Measurements on NbCoSn (F-43m) find a volume of 17.53 Å³/atom (diffraction). Calculations on intermetallic NbCoSn (#216) with PBEsol yield a volume of 17.0 Å³ per atom.

When unstrained TiPtSn (F-43m) is measured, the volume is 19.48 Å³/atom (diffraction). With CHGNet 0.3.0 (machine-learned potential), we obtain for half-Heusler TiPtSn (F-43m) (+1.5% biaxial strain in the (001) plane) a volume of 20.1 Å³ per atom.

Calculations on RuNiAl2 (Pmn21) with MACE-MPA-0 (machine-learned potential) (remark: doubtful: it relaxed to a cell whose proportions differ from the given one's by over 8%) yield a volume of 14.2 Å³ per atom.

Calculations on Sn₂PbSi (tin lead silicide) (#25) (uniaxially strained by +2.25% along [010]) with PET-OMAD-S (machine-learned potential) yield a volume of 32.4 Å³ per atom.